DFT results

Compound, Symmetry, Case, Theory, Remark, Result, measured
diamond-cubic germanium, "Fd-3m, No. 227", -, PBE, -, volume per atom 23.9 Å^3/atom, "volume = 22.63 Å³/atom (298 K, diffraction)"
orthorhombic ScMgCaGe2, "Cmmm, No. 65", -, PBEsol, -, DOS near EF (about ±0.4 eV) 0.488 states/eV per atom, -
rock-salt lithium hydride, -, "(110) facet, film thickness 12.6 Å", PBE, -, E_surf 0.72 J/m2, -
orthorhombic Sn2AuSb2, "Aea2, No. 41", -, r²SCAN+SOC, doubtful: it includes the strain energy of another functional's geometry, formation energy from the elements 0.11 eV/atom, -
As4P3Br3, Cm, "sheet, 2 layers", PBEsol+D3, doubtful, valence band maximum below the vacuum level 4.99 eV, -
rhombohedral ZnCdO2, "R3m, No. 160", "(11-20) facet, film thickness 3.4 Å", r2SCAN, -, valence band maximum below the vacuum level 5.62 eV, -
monoclinic Cd4SSeTe2, "Cm, No. 8", -, PBE, doubtful: it includes the strain energy of another functional's geometry, formation energy from the elements -0.52 eV/atom, -
monoclinic W4S3Te5, "Pm, No. 6", -, rev-vdW-DF2, -, DOS near EF (about ±0.4 eV) 0.291 states/eV per atom, -